Computed values

CdMg4O5 in I-4m2, +2.25% shear strain between [001] and [100]
functional: PBEsol
lowest optical phonon at the zone centre (negative if imaginary): 76.48 cm⁻¹
mean electronic relative permittivity: 3.602
long-wavelength refractive index (mean over directions): 1.898

Hf2NbS3Te3 in P3m1
functional: rVV10
lowest optical phonon at the zone centre (negative if imaginary): 18.53 cm⁻¹

K6Cd3O in C2/m
functional: r2SCAN
lowest optical phonon at the zone centre (negative if imaginary): 11.02 cm⁻¹

Ru7Pt in Fmm2
functional: PBEsol
lowest optical phonon at the zone centre (negative if imaginary): 128.2 cm⁻¹
electron-phonon coupling constant λ: 0.468
electrons' mean free path at 300 K: 6.110 nm

Ga3AlPAs3 in R3m, at 6 GPa
functional: HSE06
lowest optical phonon at the zone centre (negative if imaginary): 51.63 cm⁻¹

V5Cr in P4/mmm, in the Ta5Cr lattice
functional: PET-OMat-S (machine-learned potential)
lowest optical phonon at the zone centre (negative if imaginary): 23.31 cm⁻¹

ScAgZnAl in F-43m
functional: MACE-MPA-0 (machine-learned potential)
lowest optical phonon at the zone centre (negative if imaginary): 114.1 cm⁻¹

MgZnHg2S4 in I-42m
functional: r2SCAN
lowest optical phonon at the zone centre (negative if imaginary): 34.35 cm⁻¹

ScLaSi2 in Amm2
functional: HSE06
lowest optical phonon at the zone centre (negative if imaginary): 160.0 cm⁻¹

cubic BaMoO3, +0.5% uniaxial deformation along [001]
functional: r2SCAN
lowest optical phonon at the zone centre (negative if imaginary): 143.9 cm⁻¹

TaV2MoO6 in R3, under 7.5 GPa pressure
functional: PBEsol
remark: doubtful: it relaxed to a cell whose proportions differ from the given one's by over 8%
lowest optical phonon at the zone centre (negative if imaginary): 154.1 cm⁻¹

InSbS4 in P2/m, -1% uniaxial strain along [010]
functional: HSE06+D3
lowest optical phonon at the zone centre (negative if imaginary): 72.97 cm⁻¹

TaWSe2Te2 in P3m1, biaxially strained by -1% in the (0001) plane
functional: r²SCAN+rVV10
lowest optical phonon at the zone centre (negative if imaginary): 19.52 cm⁻¹

SrPdIrGe2 in I-4m2
functional: PBEsol
lowest optical phonon at the zone centre (negative if imaginary): 109.7 cm⁻¹
resistivity from phonons at 300 K (in the basal plane): 33.41 μΩ cm
resistivity from phonons at 300 K (along c): 30.16 μΩ cm
electron-phonon coupling constant λ: 0.435
electrons' mean free path at 300 K: 4.847 nm

La4N2S3 in C2/c
functional: PBEsol
lowest optical phonon at the zone centre (negative if imaginary): 71.57 cm⁻¹
mean electronic relative permittivity: 7.307
long-wavelength refractive index (mean over directions): 2.703

SrCa3Ag6In2 in R3m
functional: PBEsol
lowest optical phonon at the zone centre (negative if imaginary): 53.61 cm⁻¹

ScPt2Pb in Fm-3m, in the ScCo2Pb lattice
functional: PBEsol
lowest optical phonon at the zone centre (negative if imaginary): 104.8 cm⁻¹

KMg4SbBi2 in P4/mmm, +2.4% uniaxial deformation along [001]
functional: PBEsol+D3(BJ)
lowest optical phonon at the zone centre (negative if imaginary): 43.96 cm⁻¹

SbClBr2 in P1
functional: r²SCAN+D3(BJ)
lowest optical phonon at the zone centre (negative if imaginary): 44.28 cm⁻¹

chalcopyrite silver indium ditelluride, biaxially strained by -0.8% in the (100) plane
functional: PBEsol
lowest optical phonon at the zone centre (negative if imaginary): 29.52 cm⁻¹

InGa5P3Sb3 in P3m1, at 2 GPa
functional: PBEsol
lowest optical phonon at the zone centre (negative if imaginary): 21.72 cm⁻¹

chalcopyrite silver selenogallate
functional: PBEsol
lowest optical phonon at the zone centre (negative if imaginary): 24.77 cm⁻¹
mean lattice thermal conductivity at 300 K: 1.276 W/(m K)
lattice thermal conductivity across the c axis at 300 K: 1.317 W/(m K)
lattice thermal conductivity along the c axis at 300 K: 1.196 W/(m K)
mean lattice thermal conductivity at 300 K with a single isotope of each element: 1.282 W/(m K)
lab value: thermal conductivity = 1 W/(m K) (295 K), thermal conductivity = 1.1 W/(m K) (single crystal, in the basal plane), thermal conductivity = 1 W/(m K) (single crystal, along c)

Mg7Sn in Fm-3m
functional: PBEsol
lowest optical phonon at the zone centre (negative if imaginary): 90.49 cm⁻¹
electron-phonon coupling constant λ: 0.409
electrons' mean free path at 300 K: 12.04 nm

Cs2CaCdBi2 in P-4m2
functional: N12
lowest optical phonon at the zone centre (negative if imaginary): 40.88 cm⁻¹